K4Nb2S11 [Pca21, no. 29] by revPBE+D3 => volume 24.9 Å³/atom; vs experimental value: volume 25.87 Å³/atom (293 K, diffraction)
Hf5Sn3 [P63/mcm, no. 193] by BEEF-vdW => formation energy -0.32 eV/atom
cerium tetraboride (CeB4) [P4/mbm, no. 127] by r2SCAN+D3 => a-axis lattice constant 7.150 angstrom, cell parameter along the c axis 4.059 angstrom; vs experimental value: a = 7.202, c = 4.093 Å (tetragonal)
lithium tetraborate (Li2B4O7) [I41cd, no. 110] by r2SCAN0 (remark: of the electrons alone, at long wavelengths) => refractive index n 1.55, optical anisotropy Δn 0.0498; vs experimental value: refractive index 1.6088 (single crystal, at 632.82 nm, in the basal plane, 298 K), size of the birefringence 0.055 (at 1014 nm)
potassium periodate (KIO4) [I41/a, no. 88] by r2SCAN, corrected for spin-orbit coupling => formation energy -0.74 eV/atom; vs experimental value: formation enthalpy -467.2 kJ/mol, or -0.807 eV/atom (298 K)
1T-chromium ditelluride by revPBE+D3 (remark: D3 may have made this false) => a-axis lattice constant 3.708 angstrom, cell parameter along the c axis 5.837 angstrom; vs experimental value: a = 3.79, c = 6.1 Å (1T, quoted from earlier experiment)
FeOCl [Pmmn] by HSEsol => theoretical energy gap 3.15 eV; vs experimental value: band gap 1.9 eV
cubic dysprosium oxide by HSEsol (remark: 4f levels left out) => theoretical minimum direct band gap 5.49 eV; vs experimental value: band gap 4.9 eV